| Crystal | Symmetry | Case | Theory | Remark | Result | experiment |
|---|---|---|---|---|---|---|
| (11-20) HfZrCN surface | No. 160 | 9.7 Å slab | DFT-PBEsol | - | N(E) within ~0.2 eV of E<sub>F</sub> 0.380 states/eV per atom | - |
| W<sub>2</sub>Te<sub>3</sub>S | No. 8 | sheet, 1L nanosheet | rev-vdW-DF2 | - | E<sub>vac</sub> − E<sub>CBM</sub> 3.8 eV | - |
| CdCl2-type NiCl2 | R-3m | - | PBE+D3(BJ) | - | unit-cell parameter a 3.454 Å; unit-cell parameter c 17.17 Å; mass density 3.640 g/cc; average nearest-neighbor distance ⟨d<sub>NN</sub>⟩ 2.385 Å; average layer-to-layer distance 5.724 Å | a = 3.465, c = 17.304 Å (single crystal, single-crystal X-ray diffraction), density = 3.55 g/cm³ (hexagonal, 298 K) |
| MnNbC2 | P63/mmc | (10-10) surface, 4.9 Å film | DFT-r2SCAN | doubtful | N(E) within ~0.2 eV of E<sub>F</sub> 0.590 states/eV per atom | - |
| graphite (C) | P63/mmc | sheet, 2 layers | DFT (LDA) | doubtful | vacuum work function 4.5 eV | C (P63/mmc): work function = 4.8 eV (film, 7 layers, Kelvin probe force microscopy in ultra-high vacuum) |
| molybdenum | - | (001) film, thickness ≈ 8 Å, Ag substituted for the outermost Mo | MS2 | - | N(E) within ~0.2 eV of E<sub>F</sub> 0.951 states/eV per atom | - |
| wurtzite ZnTe | P63mc | (10-10) surface, 11.3 Å film | WC | doubtful: it includes the strain energy of another functional's geometry | γ<sub>surf</sub> 0.4 J/m² | ZnTe (F-43m): surface energy = 0.56 J/m² ((110) face, fracture energy, fracture experiments) |
| Hf3TiSi2C6 | P31m | - | AM05 | - | electron effective mass m* 0.35 mₑ | - |
| SnSiO<sub>4</sub> | No. 3 | - | DFT-r2SCAN | doubtful: it includes the strain energy of another functional's geometry | enthalpy of formation -2.2 eV atom⁻¹ | - |
| KCuMnS<sub>2</sub> | No. 119 | - | MACE-MPA-0 (machine-learned potential) | - | cell volume per atom 22 A^3/atom | - |
| NiAgIn<sub>4</sub> | No. 97 | - | DFT-PBE | - | N(E) within ~0.2 eV of E<sub>F</sub> 0.481 states/eV per atom | - |
| (010) lithium thiogallate surface | No. 33 | 7.9 Å slab | DFT (LDA) | doubtful: it includes the strain energy of another functional's geometry | γ<sub>surf</sub> 0.6 J/m² | - |